First-principles data

[DFT-LDA] MgZn (Cmcm): calculated bandgap = 0.00 eV; vs measured: MgZn (phase not stated): band gap = 0 eV (metallic, no gap)
[r2SCAN-L] Y3O (P6322), on the lattice of Sc3O: calculated bandgap = 0.00 eV
[Hartree-Fock] SrSc2SnO6 (R3), at 4 GPa: calculated bandgap = 13.48 eV
[HISS] MgCu2SnTe4 (I-4): calculated bandgap = 0.96 eV
[r2SCAN0] Zn3Mg3Se5Te (P3m1): calculated bandgap = 2.54 eV
[HISS+SOC] Y3AsTe2 (P-3m1), +1.5% biaxial strain in the (0001) plane: calculated bandgap = 0.00 eV
[PBEsol0] In5GaP5As (P3m1), -1% biaxial strain in the (11-20) plane: calculated bandgap = 1.53 eV
[HLE16] Ga4Al2Sb3P3 (P3m1): calculated bandgap = 0.00 eV
[GW (G0W0 from HSE06)] NaHgSbO4 (I-4): calculated bandgap = 3.46 eV
[LDA (VWN)] Sb4Se3 (R-3m): calculated bandgap = 0.00 eV
[vdW-DF3-opt1] AgF (P63/mmc): calculated bandgap = 0.00 eV; vs measured: AgF (Fm-3m): band gap = 2.8 eV (4.8 K)
[HSE] Lu3C2 (P-3m1): calculated bandgap = 0.00 eV
[optPBE-vdW] super-Cmcm InSb: calculated bandgap = 0.00 eV; vs measured: InSb (cubic, F-43m): band gap = 0.18 eV (300 K)
[HSE] ordered SrZn0.5Cd0.5OTe (Cm): calculated bandgap = 2.43 eV
[HSE] NaCa2SbO (P4/mmm), on the lattice of NaCa2AsO: calculated bandgap = 1.13 eV
[HSE] ordered Hf0.5Zr0.5GeO4 (I-4m2), +3% biaxial strain in the (100) plane: calculated bandgap = 5.83 eV